## N3NbTiW in P-6, #174, neutral Nb monovacancy, 36-atom host supercell
HSE results
density of states within about 0.4 eV of the Fermi level: 0.120 states/eV per atom

## ordered Ga0.5Al1.5NAs in P3m1, #156, As-site Te (next to 4 Al), site fraction 1/8
r²SCAN results
lattice constant a: 3.597 Å
lattice constant c: 11.88 Å
mean distance from the doped site to its 4 nearest neighbours: 2.566 Å
change in volume per atom: 2.499 %

## ZrTaCo4 in F-43m, Hf substituting for Zr, 1 in 4
vdW-DF-cx results
density of states within about 0.4 eV of the Fermi level: 1.437 states/eV per atom
spin polarisation near the Fermi level: -3.28 %
net spin moment of the cell: 1.121 μB
largest spin moment on one atom: 0.080 μB

## velikite (Cu2HgS4Sn), Hg-site Zn, site fraction 1/4
HSE results
computed widest gap near the Fermi level: 0.857 eV
computed gap between filled and empty levels: 0.857 eV
experiment: undoped Cu2HgS4Sn (I-42m): optical gap = 0.9 eV (at an unstated temperature)

## Mg2Pb5S5Se2 in Cm, #8, neutral Se-on-S antisite defect (site 4 of 5), pure-element reservoirs, 42-atom supercell
GGA-PBEsol results
remark: doubtful: it relaxed to a cell whose proportions differ from the given one's by over 8%
formation energy: 0.15 eV

## RbSe in P31m, K substituting for Rb (site 1 of 2), 1 in 18
PBE0 results
computed widest gap near the Fermi level: 2.678 eV
computed gap between filled and empty levels: 2.678 eV

## CuMgSb in P63mc, #186, (10-10) surface plane, 3.7 Å thick
r²SCAN results
density of states within about 0.2 eV of the Fermi level: 0.234 states/eV per atom

## Cu3PSSe3 in Cm, Bi substituting for Se (site 1 of 2), 1 in 12
GGA-PBEsol results
substitution energy: 1.34 eV

## Hg2SeS in Cm
GGA-PBEsol results
shear modulus (Hill average): 14.47 GPa
Young's modulus (Hill average): 39.89 GPa
highest zone-centre vibration of the computed cell: 258.1 cm⁻¹
energy of mixing from HgSe and HgS in the P63mc structure: 5.408 meV/atom
Poisson's ratio (Hill average): 0.378
longitudinal speed of sound in a polycrystal: 3.067 km/s

## Sc5Co4Sn in P4/mmm, (110) surface, 6.5 Å film
HSE results
remark: doubtful
work function: 3.94 eV

## Al3CoRu2 in Fmmm, #69, Al-site Zn (next to 2 Co and 6 Ru), site fraction 1/12
optB86b-vdW results
density of states within about 0.4 eV of the Fermi level: 0.758 states/eV per atom

## GaIn2NSb2 in P3m1, #156
HSE results
computed band gap: 0.00 eV